Calculated properties

DFT (PBE) gives an atomically thin sheet of PtPdAsI (ε_biax = +1% in plane) a density of states within about 0.2 eV of the Fermi energy of 0.378 states/eV per atom.

PBE+SOC gives ReO3-type WO3 a theoretical band gap of 0.42 eV. Experiment gives WO3 (phase not stated) a band gap of 2.8 eV (indirect, approximate).

PET-OMAD-S (machine-learned potential) predicts that monoclinic Mg4CaBaAs4 (P2/m) (remark: without LO-TO splitting) has a highest-frequency Γ mode without LO–TO splitting of 297 cm^-1.

GFN1-xTB (tight binding) gives trigonal AlGaIn6N8 (P3m1) a Hill shear modulus of 33.03 GPa, an isotropic Young's modulus in the Voigt–Reuss–Hill (VRH) scheme of 87.33 GPa, a stiffness matrix element C11 of 130.1 GPa, a stiffness matrix element C12 of 60.27 GPa, a stiffness matrix element C13 of 52.58 GPa and a stiffness matrix element C33 of 145.2 GPa.

GW (G0W0 from PBE) gives zinc-blende GaP (F-43m) a theoretical band gap of 2.07 eV. Experimentally, it has a band gap of 2.2 eV (zincblende, 300 K).

vdW-DF-cx predicts that orthorhombic NiPtMn2 (Pmmm) has a magnetic moment of 2.17 μB per atom.

DFT (PBE) predicts that B2 FeCo (Pm-3m) (remark: doubtful) has a density of states within about 0.2 eV of the Fermi energy of 0.719 states/eV per atom.

DFT (PBEsol) predicts that cubic MgO (Fm-3m) (at 20 GPa) has an average ε∞ of 3.054, an isotropically averaged refractive index n(λ → ∞) of 1.748 and a birefringence (ne − no) of 0.000. Experimentally, MgO (Fm-3m) at ambient pressure has a refractive index of 1.73 (at 589 nm). Experimentally, MgO (rocksalt, Fm-3m) at ambient pressure has an electronic permittivity of 2.95 (single crystal, 295 K, infrared reflectance).

HSE03 gives cubic PbHfSr2O6 (Fm-3m) (at 5 GPa) a theoretical smallest valence-to-conduction band gap at the same k-point of 4.391 eV.

DFT (PBE) predicts that cubic ZnMn3C (Pm-3m) (NSP calculation) has a density of states within about 0.4 eV of the Fermi energy of 1.515 states/eV per atom.

DFT (PBE) predicts that orthorhombic AgMo (Cmmm) (-1% uniaxial deformation along [001]) has a maximum distance from Mo to its first-shell neighbors of 3.399 Å and an average lateral strain of 0.302 %.

DFT (PBEsol) predicts that monoclinic Sn6Cu5Pt (C2/m) ((001) biaxial strain, ε = +2%) has a density of states within about 0.4 eV of the Fermi energy of 0.344 states/eV per atom, an energy difference ΔE with respect to the unstrained lattice of 6.415 meV atom⁻¹ and a mean in-plane stress (negative in compression) of 2.887 GPa.

DFT (PBE) gives B2 AlFe ((001) biaxial strain, ε = +1.2%) a V/N of 12.0 Å³/atom. Experiment gives unstrained AlFe (Pm-3m) a volume of 12.32 Å³/atom (diffraction).

DFT (PBE) predicts that trigonal Nb4CN3 (P3m1) has a V/N of 13.4 Å³/atom.

Buckingham (force field) predicts that bronze-phase TiO2 ((001) biaxial strain, ε = -2%) has a V/N of 11.6 Å³/atom. Experimentally, unstrained TiO2 (P42/mnm) has a volume of 10.39 Å³/atom (300 K, diffraction).

rev-vdW-DF2 predicts that monoclinic MoWAl2 (C2/m) ((001) biaxial strain, ε = -1%) has a density of states within about 0.2 eV of the Fermi energy of 0.527 states/eV per atom and an avg. Fermi velocity vF of 6.579 10⁵ m/s.